Simulation summary

PET-MAD-S 1.6 (machine-learned potential) run on ReBiO₄ in Cmcm finished: cell volume per atom = 13.2 Å^3/atom [experimental value: volume = 13.20 Å³/atom (diffraction)]
Stillinger-Weber (force field) run on CdZnSSe in P3m1, +3% biaxial strain in the (11-20) plane finished: cell volume per atom = 24.4 Å^3/atom
MACE-MPA-0+D3(BJ) (machine-learned potential) run on NaScHf₂O₆ in I4̄2m finished: cell volume per atom = 12.3 Å^3/atom
DFT (PBE) run on SnWO₅ in I4mm, under 9 GPa finished: cell volume per atom = 17.6 Å^3/atom